HfS2 [P-3m1] (temperature: 300) was studied in Boltzmann equation in PET-MAD, on a structure that the potential relaxed and DFT didn't, where its share of the lattice thermal conductivity that is tunnelling between modes at 300 K by the Boltzmann equation in a learned potential equals 1.00 %, its share of the heat-carrying phonons' scattering that is by four-phonon collisions at 300 K by the Boltzmann equation in a learned potential equals 13.0 %, its free path beyond which half of the heat is carried at 300 K by the Boltzmann equation in a learned potential equals 80.3 nm, its lattice thermal conductivity along a at 300 K by the Boltzmann equation in a learned potential equals 16.47 W/(m K), its lattice thermal conductivity along b at 300 K by the Boltzmann equation in a learned potential equals 16.47 W/(m K) and its lattice thermal conductivity along c at 300 K by the Boltzmann equation in a learned potential equals 0.69 W/(m K). Experiment gives ZnAs (Pbca) a thermal conductivity of 2 W/(m K) (295 K, total conductivity measured at 2-400 K). ZnAs [Pbca] (temperature: 300) was studied in Boltzmann equation in PET-MAD, on a structure that the potential relaxed and DFT didn't, where its share of the lattice thermal conductivity that is tunnelling between modes at 300 K by the Boltzmann equation in a learned potential equals 6.03 %, its share of the heat-carrying phonons' scattering that is by four-phonon collisions at 300 K by the Boltzmann equation in a learned potential equals 7.6 %, its free path beyond which half of the heat is carried at 300 K by the Boltzmann equation in a learned potential equals 62.9 nm, its lattice thermal conductivity along a at 300 K by the Boltzmann equation in a learned potential equals 2.82 W/(m K), its lattice thermal conductivity along b at 300 K by the Boltzmann equation in a learned potential equals 3.68 W/(m K) and its lattice thermal conductivity along c at 300 K by the Boltzmann equation in a learned potential equals 3.52 W/(m K). AlOF [Pnma] (temperature: 300) was studied in Boltzmann equation in PET-MAD, on a structure that the potential relaxed and DFT didn't, where its share of the lattice thermal conductivity that is tunnelling between modes at 300 K by the Boltzmann equation in a learned potential equals 13.92 %, its share of the heat-carrying phonons' scattering that is by four-phonon collisions at 300 K by the Boltzmann equation in a learned potential equals 10.9 %, its free path beyond which half of the heat is carried at 300 K by the Boltzmann equation in a learned potential equals 15.1 nm, its lattice thermal conductivity along a at 300 K by the Boltzmann equation in a learned potential equals 6.84 W/(m K), its lattice thermal conductivity along b at 300 K by the Boltzmann equation in a learned potential equals 5.00 W/(m K) and its lattice thermal conductivity along c at 300 K by the Boltzmann equation in a learned potential equals 6.89 W/(m K). Within Boltzmann equation in PET-MAD, on a structure that the potential relaxed and DFT didn't, Mg2GeSiN4 [Pmn21] (temperature: 300) is found to have a share of the lattice thermal conductivity that is tunnelling between modes at 300 K by the Boltzmann equation in a learned potential of 0.30 %, a share of the heat-carrying phonons' scattering that is by four-phonon collisions at 300 K by the Boltzmann equation in a learned potential of 1.7 %, a free path beyond which half of the heat is carried at 300 K by the Boltzmann equation in a learned potential of 272.6 nm, a lattice thermal conductivity along a at 300 K by the Boltzmann equation in a learned potential of 71.33 W/(m K), a lattice thermal conductivity along b at 300 K by the Boltzmann equation in a learned potential of 46.99 W/(m K) and a lattice thermal conductivity along c at 300 K by the Boltzmann equation in a learned potential of 66.79 W/(m K). Within Boltzmann equation in PET-MAD, on a structure that the potential relaxed and DFT didn't, Sr6La2Al4O15 [Cc] (temperature: 300) is found to have a share of the lattice thermal conductivity that is tunnelling between modes at 300 K by the Boltzmann equation in a learned potential of 64.71 %, a share of the heat-carrying phonons' scattering that is by four-phonon collisions at 300 K by the Boltzmann equation in a learned potential of 11.3 %, a free path beyond which half of the heat is carried at 300 K by the Boltzmann equation in a learned potential of 6.6 nm, a lattice thermal conductivity along a at 300 K by the Boltzmann equation in a learned potential of 0.94 W/(m K), a lattice thermal conductivity along b at 300 K by the Boltzmann equation in a learned potential of 1.04 W/(m K) and a lattice thermal conductivity along c at 300 K by the Boltzmann equation in a learned potential of 0.98 W/(m K). CsBaSb [Pnma] (temperature: 300) was studied in Boltzmann equation in PET-MAD, on a structure that the potential relaxed and DFT didn't, where its share of the lattice thermal conductivity that is tunnelling between modes at 300 K by the Boltzmann equation in a learned potential equals 7.00 %, its share of the heat-carrying phonons' scattering that is by four-phonon collisions at 300 K by the Boltzmann equation in a learned potential equals 11.0 %, its free path beyond which half of the heat is carried at 300 K by the Boltzmann equation in a learned potential equals 16.9 nm, its lattice thermal conductivity along a at 300 K by the Boltzmann equation in a learned potential equals 0.79 W/(m K), its lattice thermal conductivity along b at 300 K by the Boltzmann equation in a learned potential equals 1.45 W/(m K) and its lattice thermal conductivity along c at 300 K by the Boltzmann equation in a learned potential equals 1.02 W/(m K). In the lab, AlN (P63mc) shows a thermal conductivity of 250 W/(m K) (single crystal, 300 K, grown by sublimation) and a thermal conductivity of 2.85 W/(cm K), or 285 W/(m K) (2H). AlN (temperature: 300) was studied in Boltzmann equation in PET-MAD, on a structure that the potential relaxed and DFT didn't, where its share of the lattice thermal conductivity that is tunnelling between modes at 300 K by the Boltzmann equation in a learned potential equals 0.06 %, its share of the heat-carrying phonons' scattering that is by four-phonon collisions at 300 K by the Boltzmann equation in a learned potential equals 2.1 %, its free path beyond which half of the heat is carried at 300 K by the Boltzmann equation in a learned potential equals 196.2 nm, its lattice thermal conductivity along a at 300 K by the Boltzmann equation in a learned potential equals 286.62 W/(m K), its lattice thermal conductivity along b at 300 K by the Boltzmann equation in a learned potential equals 286.62 W/(m K) and its lattice thermal conductivity along c at 300 K by the Boltzmann equation in a learned potential equals 280.54 W/(m K). Mg4VO5 [C2/m] (temperature: 300) was studied in Boltzmann equation in PET-OMat, on a structure that the potential relaxed and DFT didn't, where its share of the lattice thermal conductivity that is tunnelling between modes at 300 K by the Boltzmann equation in a learned potential equals 3.21 %, its share of the heat-carrying phonons' scattering that is by four-phonon collisions at 300 K by the Boltzmann equation in a learned potential equals 8.9 %, its free path beyond which half of the heat is carried at 300 K by the Boltzmann equation in a learned potential equals 27.3 nm, its lattice thermal conductivity along a at 300 K by the Boltzmann equation in a learned potential equals 20.06 W/(m K), its lattice thermal conductivity along b at 300 K by the Boltzmann equation in a learned potential equals 23.71 W/(m K) and its lattice thermal conductivity along c at 300 K by the Boltzmann equation in a learned potential equals 17.72 W/(m K).